We ran HSE06 on BaHf2O6Sr in Pmc21 and found that its calculated direct band gap is 5.49 eV.

We ran HSE06 on K5O4Y in I-42m and found that its calculated direct band gap is 3.83 eV.

We ran r2SCAN+D4 on Cl2H2N2O6 in P-1 and found that its calculated direct band gap is 2.68 eV.

We ran rev-vdW-DF2 on Br6PtSn in R3 and found that its calculated direct band gap is 1.12 eV.

When Ag5Se3Tl in P4/nbm is calculated with HSE06, the calculated direct band gap is 0.64 eV.

When C2Cl2O4Pb2 in C2/m is calculated with HSE06, the calculated direct band gap is 4.31 eV.

We ran HSE06 on BBe5CN3 in P-6m2 and found that its calculated direct band gap is 4.17 eV, its density is 2.71 g/cm³ and its decomposition energy (negative if stable) is 57 meV/atom.

When O6Os2Pb in P-31m is calculated with r2SCAN, the calculated direct band gap is 1.05 eV.

We ran r2SCAN on CoHMnO4 in P21 and found that its calculated direct band gap is 1.12 eV.

We ran r2SCANh on Ba2Fe2O5 in C2 and found that its calculated direct band gap is 3.63 eV and its density is 5.34 g/cm³.

We ran HSE06 on CuPdRbSe5 in P21/m and found that its calculated direct band gap is 1.85 eV.

When AgAlF6Mg in P42/mmc is calculated with HSE06, the calculated direct band gap is 5.28 eV.

We ran r2SCANh on Mg5S4Se in R3m and found that its calculated direct band gap is 4.21 eV, its density is 3.01 g/cm³ and its decomposition energy (negative if stable) is 18 meV/atom.

We ran HSE06 on Sr2FeH6 in Fm-3m and found that its calculated direct band gap is 3.78 eV.

We ran HSE06 on post-aragonite CCaO3 and found that its calculated direct band gap is 6.47 eV.

In the lab, LuTaO4 (phase not stated) shows a density of 9.75 g/cm³. When LuTaO4 in P2/c is calculated with HSE06, the calculated direct band gap is 6.16 eV, the density is 9.40 g/cm³ and the decomposition energy (negative if stable) is -60 meV/atom.

We ran HSE06 on BaO7S2 in P-1 and found that its calculated direct band gap is 7.37 eV, its density is 3.04 g/cm³ and its decomposition energy (negative if stable) is -13 meV/atom.

We ran HSE06 on (S6)(NH3) in P1 and found that its calculated direct band gap is 3.16 eV.

In the lab, LiCl (Fm-3m) shows a band gap of 9.4 eV (rock salt, mostly low-temperature values). We ran PBE on rock-salt LiCl in Fm-3m and found that its calculated direct band gap is 6.26 eV.

When Cd2InNaS4 in Cm is calculated with HSE06, the calculated direct band gap is 2.27 eV.

When Rb2CuTaS4 in Fddd is calculated with PBE, the calculated direct band gap is 2.49 eV.

We ran HSE06 on Cs2SrSnTe4 in I-42m and found that its calculated direct band gap is 2.15 eV.

When Sr(O2)2 in I4/mcm is calculated with r2SCAN, the calculated direct band gap is 0.74 eV.

When RbGeBr3 in P213 is calculated with HSE06, the calculated direct band gap is 3.64 eV.

When KLa2Cl5 in I4/mcm is calculated with HSE06+D3, the calculated direct band gap is 0.76 eV, the density is 4.03 g/cm³ and the decomposition energy (negative if stable) is 100 meV/atom.

In the lab, GaSb (F-43m) shows a band gap of 0.67 eV (zincblende, 300 K). When zinc-blende GaSb is calculated with HSE06, the calculated direct band gap is 0.77 eV.

Experimentally, LiO3P (monoclinic, P2/c) has a density of 2.461 g/cm³. We ran HSE06 on LiO3P in Aem2 and found that its calculated direct band gap is 7.89 eV, its density is 2.37 g/cm³ and its decomposition energy (negative if stable) is 12 meV/atom.

When AlLiS2 in I-42d is calculated with HSE06, the calculated direct band gap is 4.55 eV.

When BaBiCl6K in Pc is calculated with HSE06, the calculated direct band gap is 4.87 eV.

When F7K3Mg2 in I4/mmm is calculated with PBE0, the calculated direct band gap is 9.84 eV and the density is 2.93 g/cm³.

When Cs2NaLuF6 in Fm-3m is calculated with HSE06, the calculated direct band gap is 9.16 eV.

In the lab, MoO3 (orthorhombic alpha-MoO3, Pnma) shows a smallest direct gap of 3.2 eV (nanostructure, diffuse reflectance spectroscopy). When ReO3-type MoO3 in Pm-3m is calculated with r2SCAN+U, the calculated direct band gap is 1.43 eV.